With r²SCAN, we obtain for a cubic Ta₁₃W₃(1 1 0) slab (space group Pm3̄m) (remark: on the Ta3W side of (110), C next to Ta, H to Ta and W) an activation barrier Ea for dissociative adsorption of CH₄(g) calculated with the r2SCAN functional of 0.49 eV, a r2SCAN TS energy for CH₄ dissociation relative to the gas-phase molecule and clean surface of 0.49 eV and a r2SCAN dissociative adsorption energy of CH₄ (adjacent fragments) of -1.41 eV.

Calculations on CdIn2GeN4 (space group Pmn21) with r2SCAN+rVV10 yield a mean atomic volume of 14.2 Å^3/atom.

With PBEsol, we obtain for rhombohedral Fe₂Ir₃ (space group R3̄m) (partner: Cu(111)) a Wad on Cu(111) (PBEsol) of 3.68 J m-2.

Calculations on a hexagonal Zr₃Ru₃Ge₂B(112̄1) slab (space group P6̄2m) with r²SCAN yield a non-dissociative H₂O adsorption energy with the r2SCAN functional of -0.99 eV.

With r2SCAN+rVV10, we obtain for rhombohedral Ca₂Cu₂Zn₁₅ (space group R3̄m) an elastic shear modulus of 46 GPa and a Young's modulus of elasticity of 118 GPa.

Calculations on stannite Cu₂ZnSiTe₄ with r2SCAN+rVV10 yield an elastic shear modulus of 28 GPa and a Young's modulus of elasticity of 73 GPa.

With r2SCAN+D4, we obtain for the (111) surface of VSe2I2 (space group C2/m) a surface energy γ of 0.16 J m-2.

Calculations on an orthorhombic TiGeSi(1 1 1) slab (space group Cmcm) with r²SCAN yield an E_vac − EF of 4.53 eV.

Calculations on Ag2GeS3 (space group Cmc21) with HSE06 yield a calculated band-gap energy of 1.70 eV. In experiments on it, the band gap is 2.04 eV (powder, UV-vis diffuse reflectance).

With r2SCAN+U, we obtain for Cr8Hf7SnF48 (space group I4/mmm) a mean atomic volume of 17.2 Å^3/atom.

With r2SCAN, against HSE06's band edges, we obtain for a cobalt dopant on a gallium site (CoGa) in monoclinic Ga₃AlN₄ (space group Cm) a donor ionization energy of 2.90 eV, an acceptor level above the VBM of 2.00 eV and an ionization energy of the deepest defect level, measured from the nearer band edge of 1.73 eV.

Calculations on La16GeSi23O72 (space group Cm) with HSE06 yield a calculated fundamental gap including spin–orbit effects of 6.08 eV.

With r²SCAN, we obtain for a NaCl-type LaBi(1 0 0) slab a surface energy γ of 0.51 J m-2.

Calculations on a neutral vacant tellurium site (VTe) in chalcopyrite CuInTe₂ with HSE06 yield a vacancy-induced change in total magnetic moment of 0.00 Bohr magnetons.

With r²SCAN, we obtain for hexagonal Nb₂Co₃Si (space group P6₃/mmc) a bulk elastic modulus of 210 GPa.

Calculations on rhombohedral ScZr₂N₂ (space group R3̄m) with r²SCAN yield a crystal density of 5.93 g/cc, a decomposition energy ΔEd (compound minus competing phases) of 57 meV/atom, a cohesive energy Ec of 6.65 eV/atom and an electronic DOS g(EF) of 0.46 per eV per atom.